Relaxed structures from a DFT study of Ni on Y's site in Y3Al5O12 (Ia-3d)

They can include metastable forms and reference structures, such as a clean host or a free molecule. Learned potentials proposed many of the starting structures, and made any amorphous part.

A periodic cell (Al20NiO48Y11, atomic moments summing to 2.9 μB), relaxed in r2SCAN with forces of up to 0.12 eV/Å left:
80
Lattice="6.0052 6.0052 -6.0052 6.0052 6.0052 6.0052 6.0052 -6.0052 -6.0052" pbc="T T T"
O 11.8 0.626 -10.166
Al 10.599 -0.003 -9.019
Al 9.028 2.983 -9.015
O 13.242 2.352 -8.579
O 9.422 1.192 -8.423
Al 11.996 2.997 -7.487
O 8.431 3.335 -7.239
O 7.786 -0.376 -6.62
O 6.602 -4.209 -6.39
O 11.389 1.788 -6.361
O 12.614 4.213 -6.366
Al 9.001 -1.515 -6.016
Al 12.013 0.007 -6.01
Y 9.001 1.492 -6.003
Al 9.023 4.489 -6.033
Y 15.028 4.51 -5.996
Al 6.057 5.986 -5.996
O 6.587 1.775 -5.671
O 7.803 5.62 -5.555
O 10.234 -0.386 -5.438
O 13.798 6.366 -5.397
O 8.389 -2.635 -4.787
O 14.415 2.647 -4.794
O 9.611 3.377 -4.793
Y 6.031 -3.018 -4.51
Al 5.994 2.983 -4.519
Y 11.999 3.019 -4.496
O 6.371 -0.602 -4.228
O 12.384 0.605 -4.226
O 11.595 5.405 -4.21
O 8.667 1.186 -3.625
O 15.432 4.799 -3.604
O 9.241 7.189 -3.584
O 4.775 2.38 -3.385
O 7.213 3.476 -3.388
O 13.236 8.391 -3.384
Y 4.503 0.003 -3.002
Al 7.508 -0.002 -3.015
Y 10.511 -0.01 -3.012
Al 3.012 3 -3.003
Al 8.956 3.017 -3.024
Al 10.427 6.005 -3.01
Y 13.513 6.001 -3.007
Al 9.009 8.998 -3
Ni 7.511 6.273 -2.711
O 4.816 -2.408 -2.646
O 10.767 2.458 -2.634
O 13.23 3.615 -2.64
O 8.635 -1.227 -2.403
O 2.625 1.211 -2.402
O 9.207 4.875 -2.374
O 6.387 0.603 -1.794
O 5.784 5.438 -1.824
O 11.602 6.593 -1.811
Y 6.034 3.014 -1.534
Al 12.006 3.015 -1.506
Y 12.019 9.011 -1.516
O 8.415 2.627 -1.208
O 3.618 3.373 -1.223
O 9.63 8.648 -1.219
O 4.24 -0.383 -0.626
O 10.249 0.368 -0.563
O 7.78 6.435 -0.633
O 11.387 4.221 -0.376
Al 6 0 -0.005
Y 2.977 1.468 0.008
Al 9.015 1.496 0.005
Y 8.987 4.504 -0.005
Al 11.993 6.001 -0.018
Al 9.028 7.53 -0.001
O 5.395 1.78 0.365
O 6.623 4.223 0.367
O 11.407 10.22 0.368
O 10.204 6.367 0.598
O 9.632 2.625 1.215
Al 6.013 2.992 1.486
O 8.645 4.779 2.399
O 4.781 3.573 2.613
Al 7.509 5.995 3
O 6.349 5.381 4.182

A periodic cell (Al20NiO48Y11, charge +2, atomic moments summing to 1 μB), relaxed in r2SCAN with forces of up to 0.37 eV/Å left:
80
Lattice="6.0052 6.0052 -6.0052 6.0052 6.0052 6.0052 6.0052 -6.0052 -6.0052" pbc="T T T"
O 11.712 0.618 -10.267
Al 10.586 0.004 -9.071
Al 9.011 -2.966 -8.952
Al 14.98 2.989 -9.003
O 13.155 2.32 -8.572
O 9.419 1.197 -8.44
Al 11.934 3.005 -7.475
O 8.456 3.332 -7.262
O 7.804 -0.423 -6.625
O 6.602 -4.197 -6.397
O 12.601 4.206 -6.372
O 11.387 1.791 -6.335
Al 6.062 -0.025 -6.054
Al 9.013 -1.544 -5.984
Al 12.018 0.012 -6
Y 9.016 1.468 -6.042
Al 8.989 4.463 -6.006
Y 14.989 4.525 -6.041
Al 6.009 5.959 -5.999
Al 11.994 5.993 -5.999
O 6.699 1.752 -5.719
O 7.745 5.582 -5.624
O 10.239 -0.4 -5.419
O 13.784 6.373 -5.406
Al 5.339 2.453 -4.89
O 8.377 -2.681 -4.771
O 14.446 2.673 -4.771
O 9.551 3.348 -4.736
Y 5.992 -3.058 -4.525
Y 12.062 2.994 -4.499
O 6.336 -0.599 -4.235
O 12.397 0.6 -4.241
O 11.589 5.409 -4.221
O 8.615 1.218 -3.593
O 15.42 4.789 -3.587
O 9.1 7.098 -3.485
O 13.251 8.406 -3.417
O 4.849 2.409 -3.256
Y 10.521 -0.081 -3.04
Al 7.48 -0.014 -3.021
Al 9.193 2.839 -2.987
Y 13.536 5.999 -3.026
Al 10.461 6.051 -3.039
Al 15.035 8.975 -3.028
Y 4.492 -0.055 -2.905
O 7.983 4.686 -2.829
O 4.791 -2.399 -2.66
Ni 7.413 6.435 -2.669
O 10.872 2.347 -2.632
O 13.235 3.638 -2.628
O 8.603 -1.241 -2.442
O 2.635 1.218 -2.398
O 9.42 4.681 -2.338
O 5.804 5.551 -1.853
O 6.386 0.603 -1.777
O 11.602 6.594 -1.817
Y 12.107 9.059 -1.567
Y 6.026 2.978 -1.486
Al 12.034 3.032 -1.493
O 8.411 2.612 -1.269
O 9.555 8.651 -1.256
O 3.641 3.364 -1.194
O 4.225 -0.411 -0.596
O 10.228 0.337 -0.62
O 7.837 6.369 -0.585
O 11.323 4.26 -0.396
Y 2.906 1.432 -0.014
Al 9.014 1.471 -0.021
Y 8.952 4.474 0.044
Al 8.946 7.571 -0.034
O 6.605 4.204 0.344
O 11.278 10.053 0.339
O 5.372 1.777 0.356
O 10.372 6.78 0.672
O 9.606 2.623 1.178
Al 6.002 2.979 1.478
O 8.661 4.809 2.345
O 4.764 3.52 2.608
Al 7.511 6.008 2.993
O 6.337 5.357 4.157

A periodic cell (Al20NiO48Y11, charge +2, atomic moments summing to 2.7 μB), relaxed in r2SCAN with forces of up to 0.11 eV/Å left:
80
Lattice="6.0052 6.0052 -6.0052 6.0052 6.0052 6.0052 6.0052 -6.0052 -6.0052" pbc="T T T"
O 11.524 0.68 -10.354
Al 9.013 -2.99 -8.992
Al 10.583 -0.012 -8.976
Al 9.033 2.978 -9.004
O 13.222 2.253 -8.594
O 9.428 1.191 -8.386
Al 11.986 2.972 -7.489
O 8.427 3.354 -7.233
O 7.783 -0.384 -6.605
O 6.601 -4.207 -6.403
O 11.394 1.769 -6.364
O 12.61 4.204 -6.387
Al 9.002 -1.515 -6.003
Y 9.002 1.493 -6.026
Al 8.993 4.488 -5.994
Y 15.016 4.513 -5.991
Al 11.99 5.993 -5.998
O 6.579 1.773 -5.687
O 10.242 -0.381 -5.454
O 7.737 5.621 -5.484
O 13.791 6.366 -5.402
O 8.399 -2.652 -4.772
O 14.427 2.667 -4.764
O 9.613 3.374 -4.775
Al 5.91 2.956 -4.578
Y 6.04 -2.956 -4.536
Y 12.026 3.011 -4.505
O 6.372 -0.613 -4.224
O 12.382 0.613 -4.218
O 11.597 5.386 -4.21
O 8.608 1.225 -3.601
O 15.44 4.799 -3.567
O 7.254 3.339 -3.464
O 9.254 7.189 -3.487
O 4.782 2.388 -3.365
O 13.243 8.397 -3.39
Al 9.023 -2.97 -2.989
Y 4.494 -0.012 -2.99
Al 7.477 -0.006 -2.994
Y 10.518 -0.013 -3.033
Al 9.034 3.014 -3.005
Al 10.466 5.97 -2.997
Y 13.521 5.998 -3.004
O 4.831 -2.409 -2.657
O 10.775 2.466 -2.637
O 13.234 3.626 -2.637
Ni 7.81 6.413 -2.518
O 8.612 -1.225 -2.413
O 2.627 1.213 -2.394
O 9.125 4.918 -2.391
O 5.959 5.503 -1.952
O 6.366 0.611 -1.776
O 11.606 6.584 -1.806
Y 6.02 2.965 -1.494
Al 12.016 3.023 -1.515
Y 12.024 9.002 -1.538
O 8.424 2.652 -1.215
O 3.641 3.382 -1.213
O 9.614 8.654 -1.212
O 4.198 -0.377 -0.595
O 10.23 0.369 -0.627
O 7.816 6.457 -0.538
O 11.368 4.228 -0.394
Y 2.945 1.479 -0.029
Al 9.005 1.492 -0.01
Y 8.987 4.508 0.041
Al 6.027 6.025 0.006
Al 11.998 6.001 -0.016
Al 9.068 7.555 0.053
O 6.602 4.228 0.343
O 11.387 10.226 0.345
O 5.37 1.775 0.387
O 10.23 6.375 0.626
O 9.648 2.593 1.219
Al 6.013 2.997 1.487
O 8.645 4.771 2.386
O 4.778 3.582 2.611
Al 7.517 5.998 2.988
O 6.351 5.38 4.166
Al 6.021 5.982 5.926

A periodic cell (Al20NiO48Y11, charge +2, atomic moments summing to 4.6 μB), relaxed in r2SCAN with forces of up to 0.15 eV/Å left:
80
Lattice="6.0052 6.0052 -6.0052 6.0052 6.0052 6.0052 6.0052 -6.0052 -6.0052" pbc="T T T"
O 11.677 0.641 -10.282
Al 10.581 -0.002 -9.029
Al 9.033 2.984 -9.012
O 13.244 2.311 -8.576
O 9.432 1.196 -8.413
Al 11.997 2.987 -7.484
O 8.432 3.348 -7.239
O 7.786 -0.374 -6.616
O 6.607 -4.218 -6.397
O 11.392 1.778 -6.36
O 12.603 4.216 -6.374
Al 9.004 -1.504 -6.009
Al 12.023 0.018 -5.978
Y 9 1.494 -6.025
Al 9.041 4.465 -6.022
Y 15.005 4.511 -6.004
Al 11.996 6.001 -5.991
O 6.593 1.772 -5.677
O 7.73 5.578 -5.542
O 10.241 -0.373 -5.444
O 13.79 6.367 -5.396
O 8.4 -2.636 -4.784
O 14.426 2.656 -4.779
O 9.608 3.373 -4.774
Al 5.936 2.966 -4.569
Y 6.053 -2.979 -4.519
Y 12.023 3.016 -4.501
O 6.372 -0.606 -4.222
O 12.379 0.605 -4.203
O 11.595 5.393 -4.205
O 8.62 1.216 -3.605
O 15.436 4.797 -3.591
O 9.235 7.18 -3.584
O 4.796 2.385 -3.368
O 7.246 3.418 -3.447
O 13.242 8.4 -3.384
Y 4.505 -0.004 -2.996
Al 7.484 -0.01 -2.994
Y 10.507 -0.009 -3.009
Al 3.015 3.011 -2.994
Al 9.027 3.017 -3.003
Al 10.436 6.003 -3.011
Y 13.511 6.002 -3.002
Al 9.012 9.009 -2.997
O 4.829 -2.41 -2.653
O 10.783 2.453 -2.634
O 13.239 3.621 -2.635
Ni 7.6 6.307 -2.552
O 8.622 -1.225 -2.408
O 2.638 1.221 -2.39
O 9.167 4.906 -2.375
O 5.893 5.513 -1.902
O 6.372 0.615 -1.774
O 11.596 6.591 -1.807
Y 6.021 2.955 -1.495
Al 12.018 3.021 -1.506
Y 12.02 8.99 -1.525
O 8.407 2.644 -1.222
O 3.645 3.383 -1.211
O 9.625 8.644 -1.221
O 4.204 -0.368 -0.603
O 10.218 0.374 -0.619
O 7.802 6.434 -0.564
O 11.383 4.22 -0.376
Al 11.984 -0.003 -0.042
Y 2.976 1.498 -0.006
Al 8.995 1.497 -0.008
Y 8.993 4.502 0.023
Al 11.997 5.998 -0.014
Al 9.054 7.539 0.027
O 6.596 4.226 0.343
O 5.382 1.782 0.382
O 11.386 10.229 0.352
O 10.22 6.367 0.618
O 9.642 2.6 1.216
Al 6.014 3.002 1.494
O 8.65 4.779 2.391
O 4.781 3.586 2.618
Al 7.529 6.007 2.995
O 6.38 5.386 4.197

A periodic cell (Al20NiO48Y11, charge +5), relaxed in r2SCAN with forces of up to 0.39 eV/Å left:
80
Lattice="6.0052 6.0052 -6.0052 6.0052 6.0052 6.0052 6.0052 -6.0052 -6.0052" pbc="T T T"
O 11.934 0.62 -10.111
Al 10.586 0.019 -9.068
Al 9.017 -2.98 -8.972
Al 14.997 3.015 -8.992
O 13.164 2.367 -8.512
O 9.421 1.186 -8.441
Al 11.902 3.027 -7.446
O 8.443 3.297 -7.246
O 7.764 -0.414 -6.629
O 6.622 -4.225 -6.363
O 11.367 1.782 -6.333
O 12.588 4.216 -6.345
Al 8.998 -1.533 -6
Al 11.987 0.005 -5.983
Y 8.989 1.439 -6.019
Al 9.041 4.413 -6.016
Y 14.972 4.534 -6.041
Al 11.986 5.996 -5.991
O 6.595 1.743 -5.703
O 7.762 5.535 -5.61
O 10.233 -0.403 -5.424
O 13.767 6.391 -5.404
O 8.393 -2.668 -4.766
O 14.483 2.648 -4.797
Al 5.531 2.723 -4.79
O 9.547 3.311 -4.728
Y 6.023 -2.986 -4.516
Y 12.079 2.966 -4.499
O 12.438 0.58 -4.268
O 6.348 -0.626 -4.238
O 11.546 5.407 -4.212
O 8.618 1.18 -3.604
O 15.454 4.799 -3.622
O 9.023 7.12 -3.454
O 13.239 8.388 -3.409
O 4.856 2.402 -3.279
Al 10.405 6.06 -3.05
Y 4.497 -0.052 -2.963
Y 10.52 -0.093 -3.043
Al 7.476 -0.033 -3.008
Al 9.224 2.764 -2.981
O 7.888 4.79 -2.995
Y 13.502 5.989 -3.02
Al 15.023 8.973 -3.025
O 4.778 -2.398 -2.652
O 10.9 2.304 -2.635
O 13.256 3.625 -2.639
Ni 7.315 6.501 -2.629
O 9.251 4.664 -2.507
O 8.608 -1.248 -2.407
O 2.647 1.223 -2.392
O 6.376 0.604 -1.772
O 5.806 5.583 -1.841
O 11.547 6.584 -1.824
Y 12.083 9.036 -1.57
Y 6.026 2.93 -1.457
Al 12.059 2.994 -1.497
O 8.417 2.625 -1.295
O 3.649 3.378 -1.212
O 9.654 8.66 -1.236
O 7.841 6.41 -0.78
O 4.216 -0.416 -0.603
O 10.245 0.361 -0.55
O 11.325 4.212 -0.431
Al 9.01 7.54 -0.056
Y 2.943 1.471 -0.027
Al 9.004 1.495 -0.016
Al 11.988 5.959 -0.045
Al 12.021 11.989 -0.015
Y 8.982 4.49 0.09
O 6.616 4.218 0.327
O 5.351 1.78 0.377
O 11.367 10.205 0.362
O 10.22 6.457 0.628
O 9.628 2.615 1.196
Al 6.01 2.998 1.478
O 8.639 4.772 2.376
O 4.774 3.552 2.607
Al 7.533 6.011 2.989
O 6.382 5.381 4.188

A periodic cell (Al20NiO48Y11, charge +5, atomic moments summing to 3.5 μB), relaxed in r2SCAN with forces of up to 0.12 eV/Å left:
80
Lattice="6.0052 6.0052 -6.0052 6.0052 6.0052 6.0052 6.0052 -6.0052 -6.0052" pbc="T T T"
O 11.909 0.621 -10.234
Al 10.754 0.023 -9.051
O 13.21 2.292 -8.527
O 9.509 1.14 -8.437
Al 11.947 2.988 -7.461
O 8.467 3.274 -7.265
O 7.771 -0.383 -6.62
O 6.606 -4.214 -6.417
O 11.365 1.761 -6.352
O 12.585 4.221 -6.372
Al 9.114 4.41 -6.085
Y 14.965 4.526 -6.059
Al 8.993 -1.516 -5.998
Al 11.998 0.006 -5.966
Y 8.978 1.466 -5.98
Al 11.984 6.013 -5.991
O 6.549 1.758 -5.691
O 7.728 5.502 -5.729
O 10.226 -0.382 -5.419
O 13.771 6.367 -5.37
O 8.401 -2.665 -4.769
O 14.444 2.695 -4.775
O 9.632 3.379 -4.774
Al 5.883 2.943 -4.582
Y 6.03 -3.007 -4.534
Y 12.03 3.002 -4.499
O 6.364 -0.616 -4.226
O 12.403 0.6 -4.221
O 11.544 5.397 -4.191
O 8.595 1.238 -3.615
O 15.551 4.831 -3.588
O 7.266 3.288 -3.495
O 9.118 7.156 -3.464
O 4.765 2.413 -3.354
O 13.241 8.375 -3.388
Al 9.022 -2.964 -2.994
Y 4.501 -0.014 -2.999
Al 7.474 -0.007 -3.002
Y 10.508 0.01 -3
Al 3.001 3 -2.972
Al 9.043 3.016 -2.993
Al 10.376 5.963 -2.985
Y 13.463 6.013 -2.996
O 4.801 -2.434 -2.65
O 10.786 2.454 -2.64
O 13.253 3.655 -2.645
Ni 7.621 6.439 -2.512
O 8.616 -1.218 -2.419
O 2.631 1.223 -2.392
O 9.045 4.89 -2.405
O 6.002 5.522 -1.871
O 6.373 0.613 -1.774
O 11.558 6.581 -1.816
Y 6.04 2.947 -1.485
Al 12.024 3.03 -1.515
Y 12.024 9.006 -1.531
O 8.415 2.634 -1.221
O 3.642 3.394 -1.217
O 9.646 8.675 -1.233
O 4.222 -0.367 -0.623
O 10.215 0.372 -0.606
O 7.83 6.507 -0.649
O 11.359 4.22 -0.396
Y 2.965 1.507 -0.065
Al 11.956 0.024 -0.018
Al 8.99 1.497 0.006
Y 8.993 4.488 0.025
Al 11.983 5.974 -0.017
Al 9.099 7.588 0.029
O 5.357 1.783 0.392
O 6.614 4.239 0.352
O 11.35 10.245 0.383
O 10.209 6.377 0.627
O 9.638 2.608 1.21
Al 6.014 3.006 1.489
O 8.641 4.774 2.387
O 4.79 3.598 2.623
Al 9.019 2.986 2.954
Al 7.533 6.004 2.994
O 6.409 5.381 4.229

A periodic cell (Al20NiO48Y11, charge +4, atomic moments summing to 2.7 μB), relaxed in r2SCAN with forces of up to 0.16 eV/Å left:
80
Lattice="6.0052 6.0052 -6.0052 6.0052 6.0052 6.0052 6.0052 -6.0052 -6.0052" pbc="T T T"
O 11.758 0.623 -10.228
Al 9.007 -2.967 -8.979
Al 10.571 -0.005 -9.04
Al 9.028 2.959 -9.022
Al 15.006 3.012 -8.994
O 13.182 2.336 -8.557
O 9.417 1.189 -8.427
Al 11.928 3.001 -7.467
O 8.444 3.313 -7.235
O 7.772 -0.401 -6.612
O 6.614 -4.227 -6.375
O 12.586 4.205 -6.364
O 11.38 1.772 -6.343
Al 8.989 -1.528 -5.991
Al 12.001 -0.003 -6.005
Y 8.996 1.442 -6.035
Al 9.066 4.409 -6.019
Y 14.954 4.524 -6.043
Al 11.992 5.994 -5.995
O 6.59 1.76 -5.678
O 7.693 5.505 -5.61
O 10.234 -0.409 -5.421
O 13.765 6.388 -5.412
O 8.395 -2.674 -4.769
O 14.464 2.645 -4.786
Al 5.547 2.775 -4.779
O 9.523 3.323 -4.719
Y 6.016 -2.989 -4.527
Y 12.092 2.965 -4.505
O 6.348 -0.629 -4.237
O 12.416 0.567 -4.244
O 11.582 5.398 -4.222
O 8.622 1.17 -3.596
O 15.428 4.791 -3.612
O 9.108 7.12 -3.495
O 13.243 8.389 -3.397
O 4.86 2.422 -3.283
Y 10.519 -0.099 -3.056
Al 10.477 6.071 -3.051
Y 4.507 -0.047 -2.96
Al 7.471 -0.038 -3.005
Al 9.229 2.754 -2.979
Y 13.528 5.994 -3.015
O 7.973 4.809 -2.946
O 4.794 -2.403 -2.655
Ni 7.436 6.489 -2.663
O 10.9 2.311 -2.639
O 13.247 3.625 -2.642
O 9.32 4.677 -2.485
O 8.606 -1.253 -2.416
O 2.658 1.229 -2.405
O 5.791 5.489 -1.855
O 6.369 0.6 -1.774
O 11.586 6.597 -1.811
Y 12.078 9.017 -1.567
Al 12.06 3.002 -1.5
Y 5.997 2.955 -1.439
O 8.402 2.651 -1.306
O 3.631 3.376 -1.204
O 9.626 8.644 -1.235
O 7.809 6.417 -0.684
O 4.191 -0.388 -0.583
O 10.201 0.371 -0.621
O 11.331 4.214 -0.427
Al 11.926 0.014 -0.026
Y 2.946 1.493 -0.048
Al 8.975 1.499 -0.034
Al 11.996 5.966 -0.036
Al 9.009 7.535 -0.03
Y 8.976 4.504 0.119
O 6.627 4.207 0.35
O 11.33 10.217 0.333
O 5.345 1.785 0.382
O 10.222 6.439 0.63
O 9.613 2.608 1.184
Al 6.016 2.988 1.49
O 8.643 4.772 2.395
O 4.782 3.553 2.62
Al 7.537 6.016 2.996
O 6.405 5.397 4.226

A periodic cell (Al20NiO48Y11, charge +1, atomic moments summing to 1.8 μB), relaxed in r2SCAN with forces of up to 0.24 eV/Å left:
80
Lattice="6.0052 6.0052 -6.0052 6.0052 6.0052 6.0052 6.0052 -6.0052 -6.0052" pbc="T T T"
O 11.876 0.652 -10.101
Al 10.539 0.037 -9.062
O 13.18 2.502 -8.563
O 9.389 1.22 -8.449
Al 11.924 3.088 -7.47
O 8.409 3.35 -7.253
O 7.758 -0.366 -6.633
O 6.584 -4.183 -6.379
O 11.383 1.817 -6.378
O 12.589 4.26 -6.349
Al 8.98 -1.504 -6.028
Al 11.98 0.041 -6.004
Y 8.979 1.502 -6.033
Al 9.019 4.498 -6.048
Y 15.012 4.527 -5.998
O 6.578 1.801 -5.672
O 7.791 5.627 -5.626
O 10.216 -0.369 -5.456
O 13.775 6.389 -5.393
O 8.386 -2.631 -4.788
O 14.405 2.645 -4.814
O 9.615 3.37 -4.815
Y 6.013 -2.949 -4.521
Al 6.008 3.03 -4.532
Y 11.989 3.038 -4.51
O 12.393 0.624 -4.271
O 6.347 -0.586 -4.246
O 11.558 5.465 -4.216
O 8.636 1.2 -3.644
O 15.412 4.82 -3.624
O 9.065 7.127 -3.481
O 4.798 2.418 -3.395
O 7.255 3.518 -3.377
O 13.215 8.427 -3.403
Al 8.972 -2.979 -2.992
Y 4.478 0.026 -3.014
Al 7.483 0.015 -3.026
Y 10.491 -0.017 -3.039
Al 8.99 2.955 -3.032
Al 15.014 3.025 -3.019
Al 10.394 6.044 -3.011
Y 13.474 6.021 -3.019
O 4.764 -2.353 -2.655
O 13.21 3.631 -2.659
O 10.779 2.382 -2.648
Ni 7.189 6.524 -2.623
O 8.621 -1.19 -2.404
O 2.612 1.242 -2.417
O 9.468 4.663 -2.338
O 6.366 0.627 -1.802
O 5.748 5.548 -1.843
O 11.571 6.64 -1.818
Y 6.028 2.979 -1.536
Al 11.996 3.016 -1.526
Y 12.005 9.037 -1.525
O 8.396 2.608 -1.206
O 3.618 3.402 -1.243
O 9.618 8.692 -1.234
O 7.787 6.447 -0.776
O 4.229 -0.362 -0.638
O 10.252 0.384 -0.523
O 11.361 4.244 -0.415
Al 0.057 -0.006 -0.021
Al 5.976 0.027 0
Y 2.94 1.471 -0.006
Al 9.003 1.501 0.016
Y 8.96 4.489 0.015
Al 11.971 6.035 -0.034
Al 9.021 7.555 -0.046
O 6.592 4.256 0.328
O 5.363 1.804 0.366
O 11.411 10.258 0.365
O 10.165 6.373 0.573
O 9.632 2.637 1.213
Al 5.993 3.024 1.471
O 8.614 4.803 2.372
O 4.746 3.566 2.595
Al 8.998 3.015 2.987
Al 7.495 6.024 2.982
O 6.317 5.408 4.143

A periodic cell (Al20NiO48Y11, charge -1, atomic moments summing to 1.9 μB), relaxed in r2SCAN with forces of up to 0.11 eV/Å left:
80
Lattice="6.0052 6.0052 -6.0052 6.0052 6.0052 6.0052 6.0052 -6.0052 -6.0052" pbc="T T T"
O 11.684 0.652 -10.261
Al 10.606 0.008 -9.038
O 13.216 2.423 -8.588
O 9.412 1.199 -8.429
Al 11.986 3.026 -7.49
O 8.421 3.331 -7.24
O 7.794 -0.38 -6.62
O 6.617 -4.208 -6.41
O 11.393 1.8 -6.367
O 12.611 4.226 -6.359
Al 9.008 -1.518 -6.015
Y 9.009 1.488 -6.009
Al 9.013 4.489 -6.037
Y 15.03 4.51 -5.996
Al 6.037 5.994 -5.986
O 6.594 1.769 -5.68
O 7.793 5.62 -5.586
O 10.239 -0.387 -5.439
O 13.801 6.367 -5.389
O 8.395 -2.639 -4.79
O 14.416 2.654 -4.782
O 9.618 3.371 -4.809
Y 6.013 -3.057 -4.507
Al 6 2.972 -4.522
Y 11.998 3.015 -4.499
O 6.379 -0.596 -4.223
O 12.377 0.608 -4.225
O 11.601 5.413 -4.214
O 8.679 1.178 -3.636
O 15.426 4.796 -3.595
O 9.255 7.191 -3.548
O 4.77 2.38 -3.39
O 7.221 3.417 -3.391
O 13.227 8.394 -3.385
Y 4.502 -0.002 -3.007
Al 7.517 0.002 -3.013
Y 10.511 -0.007 -3.011
Al 3.014 3.004 -2.997
Al 8.976 3.025 -3.017
Al 10.419 5.977 -2.996
Y 13.514 6.001 -3.008
Al 8.996 8.996 -2.996
O 4.791 -2.396 -2.643
O 10.79 2.412 -2.642
O 13.226 3.622 -2.642
Ni 7.532 6.383 -2.607
O 8.643 -1.223 -2.398
O 2.622 1.212 -2.405
O 9.313 4.771 -2.358
O 6.388 0.598 -1.794
O 5.77 5.463 -1.821
O 11.61 6.583 -1.806
Y 6.038 3.035 -1.548
Al 12.006 3.013 -1.51
Y 12.011 9.007 -1.517
O 8.4 2.605 -1.208
O 3.613 3.364 -1.221
O 9.627 8.647 -1.205
O 4.24 -0.386 -0.625
O 10.227 0.363 -0.603
O 7.805 6.432 -0.571
O 11.409 4.21 -0.361
Al 5.997 0.006 -0.001
Y 2.972 1.456 0.028
Al 9.015 1.494 0.005
Y 9.002 4.508 -0.049
Al 6.019 6.014 -0.014
Al 12.004 5.992 -0.013
Al 9.039 7.528 0.026
O 5.398 1.783 0.358
O 6.622 4.22 0.362
O 11.401 10.206 0.365
O 10.227 6.369 0.607
O 9.608 2.644 1.205
Al 6.008 2.994 1.482
O 8.635 4.786 2.404
O 4.778 3.573 2.613
Al 9.017 2.991 2.989
Al 7.499 5.998 3.002
O 6.339 5.374 4.18

A periodic cell (Al20NiO48Y11, charge +1, atomic moments summing to 1.8 μB), relaxed in r2SCAN with forces of up to 0.23 eV/Å left:
80
Lattice="6.0052 6.0052 -6.0052 6.0052 6.0052 6.0052 6.0052 -6.0052 -6.0052" pbc="T T T"
O 11.577 0.672 -10.363
Al 10.626 0.008 -9.01
Al 9.032 2.979 -9.007
Al 15.021 3.016 -8.99
O 13.213 2.249 -8.585
O 9.439 1.193 -8.403
Al 11.98 2.971 -7.481
O 8.423 3.339 -7.233
O 7.787 -0.387 -6.611
O 6.606 -4.2 -6.43
O 12.599 4.207 -6.383
O 11.387 1.78 -6.342
Al 9.004 -1.518 -6.005
Y 9.002 1.479 -6.006
Al 9.002 4.476 -6.012
Y 15.019 4.509 -5.997
O 6.589 1.766 -5.683
O 10.252 -0.397 -5.459
O 7.737 5.624 -5.536
O 13.793 6.363 -5.4
O 8.405 -2.665 -4.777
O 14.421 2.673 -4.771
O 9.597 3.376 -4.783
Y 6.028 -2.996 -4.544
Al 5.972 2.971 -4.541
Y 12.002 3.02 -4.498
O 6.38 -0.618 -4.227
O 12.38 0.608 -4.209
O 11.593 5.396 -4.212
O 8.675 1.157 -3.622
O 15.456 4.807 -3.572
O 9.238 7.173 -3.488
O 4.768 2.379 -3.386
O 7.21 3.398 -3.417
O 13.24 8.39 -3.388
Y 4.506 0.001 -3.007
Al 7.5 -0.011 -3.009
Y 10.509 -0.021 -3.039
Al 3.02 3.019 -3
Al 8.94 2.994 -3.032
Al 10.458 5.963 -2.99
Y 13.539 5.996 -3.01
O 4.83 -2.416 -2.656
O 10.751 2.491 -2.641
O 13.235 3.629 -2.643
Ni 7.787 6.395 -2.515
O 8.607 -1.255 -2.403
O 2.629 1.219 -2.397
O 9.125 4.916 -2.377
O 5.935 5.533 -1.896
O 6.377 0.596 -1.786
O 11.613 6.575 -1.808
Y 6.048 3.011 -1.554
Al 12.002 3.033 -1.526
Y 12.018 8.993 -1.521
O 8.406 2.641 -1.209
O 3.63 3.384 -1.22
O 9.619 8.644 -1.211
O 4.194 -0.381 -0.608
O 10.216 0.368 -0.648
O 7.824 6.459 -0.521
O 11.371 4.225 -0.388
Al 11.992 -0.01 -0.059
Y 2.967 1.487 -0.054
Al 5.99 -0.001 0
Al 9.002 1.492 -0.012
Y 8.988 4.499 0.032
Al 6.029 6.027 0.002
Al 12.004 5.998 -0.011
Al 9.077 7.555 0.061
O 11.38 10.211 0.343
O 5.373 1.776 0.374
O 6.611 4.228 0.351
O 10.235 6.367 0.626
O 9.63 2.607 1.214
Al 6.016 2.991 1.478
O 8.647 4.773 2.396
O 4.778 3.564 2.612
Al 7.52 5.999 2.998
O 6.364 5.379 4.183
